Calculated properties

Formula; Space group; Case; Functional; Remark; Volume [Å³/atom]; lab value
SnS2; P21/c; biaxially strained by -3% in the (100) plane; r2SCAN+D3(BJ); -; 26.0; -
RuTiSr2O6; Fm-3m; -; optB86b-vdW; -; 12.1; -
CrNb5N6; C2/m; -; HSE06; not the ground state; 10.3; -
Cs2ScI5; P4/mmm; -; GGA-PBEsol; -; 47.7; -
InCs2F5; P4/mmm; biaxially strained by +0.75% in the (001) plane; HSE06; -; 24.7; -
CaRb2Cl2I2; I4/mmm; -; PET-MAD-S 1.6 (machine-learned potential); -; 38.4; -
C8H6O4; P-1; at 4 gigapascals; rVV10; -; 8.0; C8H6O4 (P-1) at ambient pressure: volume 9.85 Å³/atom (298 K, diffraction)
ThCr2Si2-type Rh2BaAs2; I4/mmm; under uniaxial strain of +1% in the [001] direction; r²SCAN; -; 21.5; -
VNb10; C2/m; -; HSE06; -; 17.5; -
HI; Pnma; -; BEEF-vdW; -; 36.9; HI (C2/c): volume 28.91 Å³/atom (diffraction)
Al5Ag2Ta; I4/mmm; -; r²SCAN; -; 16.3; -
ZrSiS; P4/nmm; -; GGA-PBEsol; -; 16.6; volume 16.95 Å³/atom (diffraction)
NiPtFe4; P6/mmm; biaxially strained by +2% in the (0001) plane; EAM (force field); -; 11.8; -
CoIrMnGe; F-43m; -; r²SCAN; -; 13.0; -
B3P2As; Pmm2; at 4 gigapascals; GFN1-xTB (tight binding); -; 12.0; -
Na3SeO4F; I4/mcm; -; HSE06; -; 13.2; -
HfPd2In; P4/mmm; -; MS-B86bl; -; 18.0; -
Co3Sb; Pm-3m; -; WC; -; 12.2; -
CrBaS2; P4/nmm; all spins aligned parallel; mBEEF; -; 24.7; -
Ti4N3; I4/mmm; at 10 GPa; LDA; -; 10.0; -
Pb4Zn3Se7; R3m; at 4 GPa; PET-OMAD-S (machine-learned potential); -; 22.3; -
Ga2SbAs; Cmmm; -; GGA-PBEsol; -; 27.0; -
In3Al9N2; P-3m1; -; r²SCAN; -; 17.3; -
Ga5Al3P8; Amm2; -3% uniaxial strain along [001]; MACE-MPA-0 (machine-learned potential); -; 20.7; -